Calculated properties

## rhombohedral MgGeN2 (R-3m)
PBEsol on HSE06 bands + spin-orbit coupling results
μ_h (⊥ c, 300 K): 98.42 cm²/(V s)
mobility of holes in the c direction at room temperature: 18.49 cm²/(V s)
mean mobility of holes parallel to the strained plane at room temperature: 98.42 cm²/(V s)
hole drift mobility perpendicular to the plane of strain (T = 300 K): 18.49 cm²/(V s)

## trigonal GaBP2 (P3m1)
GW (G₀W₀@PBE) results
calculated electronic band gap: 1.02 eV

## B2 RhAl
DFT (r2SCAN) results
electronic density of states near the Fermi level (within about 0.2 eV): 0.242 states/eV per atom
average band velocity magnitude at E_F: 6.148 10⁵ m/s
Drude plasma energy ħω_p averaged over directions: 4.986 eV
ρ_0λ averaged over transport directions: 17.34 10⁻¹⁶ Ω m²

## Pd2Si (Fm-3m)
DFT (PBE) results
bulk modulus B: 155 GPa

## cubic LiGa2 (Fm-3m)
PW91 results
remark: without LO-TO splitting
highest phonon wavenumber at q = 0 (without LO–TO splitting): 368 cm^-1

## B2 RuAl
DFT (r2SCAN) results
electronic density of states near the Fermi level (within about 0.4 eV): 0.709 states/eV per atom

## cubic K2SiF6
DFT (PBEsol) results
unit cell dimension a: 8.071 angstrom
mass density: 2.783 g/cm³
average nearest-neighbor distance: 1.967 angstrom
lab value: a = 8.142 Å (diffraction), density = 2.665 g/cm³ (hieratite)

## ZB InP, -0.75% strain applied along the [001] axis
Vashishta (force field) results
ΔE vs. the undeformed cell: 0.269 meV/atom
stress along the uniaxial loading direction (positive for tension): -0.451 GPa

## trigonal GaAl2As3 (P3m1)
PET-OMAD-S (machine-learned potential) results
elastic Debye temperature θ_D: 343.4 K

## Ga2AlN3 (P3m1), +3% biaxial strain in the (0001) plane
PBEsol on HSE06 bands + spin-orbit coupling results
orientation-averaged electron mobility at room temperature: 1492 cm²/(V s)
mean μ_e in the strained plane at room temperature: 1604 cm²/(V s)
cross-plane electron mobility (normal to the strained plane, 300 K): 1266 cm²/(V s)
isotropically averaged hole mobility (T = 300 K): 105.2 cm²/(V s)
mean mobility of holes parallel to the strained plane at room temperature: 38.85 cm²/(V s)
hole drift mobility perpendicular to the plane of strain (T = 300 K): 237.8 cm²/(V s)

## Pt2CuIn (P4/mmm), on the lattice of Pt2CuAl
LDA (VWN) results
calculated electronic band gap: 0.00 eV

## L12 ScAl3 (Pm-3m)
DFT (PBEsol) results
bulk modulus B: 92 GPa
lab value: bulk modulus = 99 GPa (L1_2, 298 K)

## orthorhombic WMoN2 (Pmm2)
PET-OMat-S (machine-learned potential) results
formation energy per atom: -0.31 eV/atom

## trigonal Li2ZrN2 (P-3m1), (0001) in-plane biaxial strain of -0.8%
MACE-MPA-0 (machine-learned potential) results
volume: 10.3 Å³/atom

## tetragonal GaAl3Sb4 (I-42m)
PBE+D3 results
hole effective mass m_h* harmonically averaged over directions: 0.134 m_e

## 2H-SiC (P6_3mc), P = 6 GPa
DFT (r2SCAN) results
calculated electronic band gap: 2.62 eV
lab value: SiC (2H, P63mc) at ambient pressure: band gap = 3.2 eV